Calculated properties

- Ta3WO8 [P2/m]: DFT-PBEsol enthalpy of formation -2.48 eV per atom
- zirconium(IV) oxide (ZrO2) [P4_2/nmc]: LDA (VWN) calculated minimum vertical band gap 4.064 eV; vs observed: ZrO2 (tetragonal, P42/nmc): smallest direct gap = 5.87 eV (film, nanostructure, 5 nm layers in Al2O3 nanolaminate, Al2O3 absorption subtracted, optical transmission and reflection)
- Sn2SbPCl2, isolated sheet: MACE-MPA-0 (machine-learned potential) enthalpy of formation -0.39 eV per atom
- ordered CdSe0.5Te0.5 [Pmn2_1]: DFT-PBEsol enthalpy of formation -0.45 eV per atom
- Sr2CuWSe6 [Fm-3m]: PET-OMAD-S (machine-learned potential) V/N 24.0 Å^3/atom
- GeBi2Te4, sheet, +1% biaxial strain in its plane: DFT-PBE calculated bandgap 0.23 eV
- Sc2O3 [P-3m1]: hybrid DFT (HSE06) calculated minimum vertical band gap 5.650 eV; vs observed: Sc2O3 (Ia-3): band gap = 5.9 eV (single crystal)
- molybdenum digermanide (MoGe2) [Pnma], +2.4% [100] uniaxial strain: DFT-PBEsol electronic density of states near the Fermi level (within about 0.4 eV) 0.164 states/eV per atom, E_strain 6.813 meV/atom, stress along the uniaxial loading direction (positive for tension) 5.803 GPa
- SbIn [C2/m]: DFT (r2SCAN) V/N 27.2 Å^3/atom; vs observed: SbIn (F-43m): volume = 33.85 Å³/atom (diffraction)
- Sc2GeSnO7 [Cm]: rigid-ion Morse (force field) (remark: doubtful: it relaxed to a cell whose proportions differ from the given one's by over 8%) lowest optical-branch frequency at the BZ center (negative for an imaginary mode) -71.21 cm^-1
- MnIn4 [Im-3m]: DFT (LDA) magnetization M 0.00 μB/atom
- CrVPt2Cd2 [Cm]: optB88-vdW magnetization M 0.00 μB/atom
- MnFeCo2 [P4mm]: DFT-PBEsol (remark: doubtful) calculated bandgap 0.00 eV
- Pb3WO5BrCl [Cmcm], under biaxial strain of -1% in the (010) plane: PET-OMat-S (machine-learned potential) E_strain 1.121 meV/atom, mean in-plane normal stress in the tension-positive convention -0.912 GPa
- InOH [Fddd]: DFT-PBE bulk modulus 105 GPa
- iron dibromide (FeBr2), isolated sheet, isotropic in-plane strain of +3%: DFT (r2SCAN) electronic density of states near the Fermi level (within about 0.2 eV) 1.006 states/eV per atom, degree of spin polarisation around EF -100 %, maximum atom-resolved spin moment 3.597 μ_B, E_strain 10.94 meV/atom, average in-plane stress σ2D (+ tensile, − compressive) 1.406 N/m
- HgInO2 [P4mm]: r2SCAN+D4 (remark: doubtful) mean carrier speed at the Fermi energy 4.644 10⁵ m/s
- Mg3Ti2O7 [Cmc2_1]: DFT-PBEsol enthalpy of formation -2.97 eV per atom
- C15 ZrMn2: DFT-PBE magnetization M 0.51 μB/atom
- Ge2TiO6 [I4/mmm]: DFT-PBEsol V/N 9.1 Å^3/atom
- Al3PAs2 [P3m1]: DFT (r2SCAN) bulk modulus 80 GPa
- Al2PSb [R3m], +2% biaxial strain in the (0001) plane: DFT-PBE E_strain 7.842 meV/atom, mean in-plane normal stress in the tension-positive convention 2.495 GPa
- ordered In0.5Ga0.5P0.5As0.5 [R3m], under biaxial strain of -1% in the (0001) plane: r2SCAN+D3(BJ) V/N 23.6 Å^3/atom
- Rb4PtNiH4 [P4/mmm]: MACE-MPA-0 (machine-learned potential) enthalpy of formation -0.15 eV per atom